Formula, Space group, Case, Functional, Remark, Result, lab value
InNa3Se2 (indium sodium selenide), "Pmmm, no. 47", P = 1 GPa, PET-OMAD-S (machine-learned potential), -, mean atomic volume 30 A^3/atom, -
ordered In0.5Ga0.5Se, -, two-dimensional crystal, DFT (PBEsol), -, a-axis length 3.861 Å; ⟨d_NN⟩ 2.554 Å; thickness between the outermost atoms 5.095 Å, -
ordered PbS0.75Se0.25, "Cmmm, no. 65", "(001)-plane biaxial strain: +3%, cell clamped out of plane", DFT-LDA, -, calculated band gap E_g 0.0 eV, -
HfTa2C2Si, "P3m1, no. 156", -, DFT-LDA, -, average DOS within approximately ±0.2 eV of the Fermi level 0.419 states/eV per atom, -
ordered Ga0.5Al0.5P0.25As0.75, "P-4m2, no. 115", "biaxial ε_∥ = +1%, (001) plane", GW (G₀W₀@PBE), -, calculated band gap E_g 1.7 eV, -
β-bismuth(I) iodide, -, uniaxial strain ∥ [100]: +2%, PET-OMat-S+D3(BJ) (machine-learned potential), -, mean atomic volume 40 A^3/atom, unstrained BiI (C2/m): volume 39.78 Å³/atom (diffraction)
Ru2CoNi2Si10 (ruthenium cobalt nickel silicide), "R3m, no. 160", -, MACE-MPA-0 (machine-learned potential), -, enthalpy of formation -0.4 eV atom⁻¹, -
Ru7Co intermetallic, "Im-3m, no. 229", in the unit cell of Fe7Co, DFT (PBE), -, magnetic moment 0.3 μB/atom, -
HfZr3O8, Amm2, -3% biaxial strain in the (001) plane, r2SCAN meta-GGA, doubtful, harmonic mean of the directional hole effective masses 1.181 m_e, -
CsCl-type PtAl, -, -, r2SCAN meta-GGA, -, average DOS within approximately ±0.2 eV of the Fermi level 0.317 states/eV per atom; ⟨v_F⟩ 9.934 10⁵ m/s; ΔE (vs. P213 phase) 123.3 meV per atom, -
SrCa2F6 (strontium calcium fluoride), "P-3m1, no. 164", -, GW (G₀W₀@PBE), -, calculated minimum vertical band gap 10.59 eV, -
cubic caesium lead fluoride, "Pm-3m, no. 221", -, LAK, -, mean atomic volume 22 A^3/atom, volume 21.77 Å³/atom (diffraction)
Y2Sc3In2N7 (yttrium scandium indium nitride), "R3m, no. 160", "biaxial ε_∥ = +1%, (0001) plane", DFT (PBEsol), -, m_e* 0.44 m_e, -
Ni3Zn2Al intermetallic, "P4/mmm, no. 123", -, DFT (PBE), -, average DOS within approximately ±0.2 eV of the Fermi level 0.495 states/eV per atom, -
ScAuGe (scandium gold germanide), "P6_3mc, no. 186", "biaxial ε_∥ = +1%, (11-20) plane", PET-OMAD-S (machine-learned potential), -, E_strain 1.631 meV per atom; half-trace of the in-plane stress tensor (compression negative) 1.391 GPa, -
Si2GeN4, "P2_1/m, no. 11", "biaxial ε_∥ = -1.2%, (100) plane", HSE06@PBE, -, calculated minimum vertical band gap 5.540 eV, -
ordered Cs0.5K0.5I, "R-3m, no. 166", P = 2 GPa, DFT (PBEsol), -, Hill shear modulus 6.26 GPa; E_VRH 17.02 GPa; C11 28.35 GPa; C12 11.88 GPa; C13 19.73 GPa, -
FeAsS (iron arsenide sulfide), "P2_1/c, no. 14", "biaxial ε_∥ = -2%, (100) plane", DFT (PBE), -, m_e* 2.39 m_e, -
SnHfNb2S8 (tin hafnium niobium sulfide), "P3m1, no. 156", -, PBE+D3(BJ), -, enthalpy of formation -1.1 eV atom⁻¹, -
ordered Mg0.8Zn0.2O, "I4/mmm, no. 139", -, DFT (PBE), -, a-axis length 3.018 Å; lattice parameter c 21.32 Å; density ρ 4.147 g/cm³; ⟨d_NN⟩ 2.121 Å, -
GaBP2, "R3m, no. 160", "biaxial ε_∥ = +1.6%, (0001) plane", PBE+D3, -, calculated band gap E_g 0.6 eV, -
CsCuCrF6 (cesium copper chromium fluoride), "C2/c, no. 15", -, PBE+U, -, largest local magnetic moment (spin contribution) 2.900 Bohr magnetons, -
cubic perovskite calcium hafnium oxide, "Pm-3m, no. 221", -, DFT (PBEsol), doubtful, harmonic mean of the directional hole effective masses 1.226 m_e, -
BaTe (barium monotelluride), "Fm-3m, no. 225", in the unit cell of BaSe, r2SCAN meta-GGA, -, ⟨d_NN⟩ 3.323 Å; average of the 6 shortest interatomic distances from the Te site 3.323 Å, -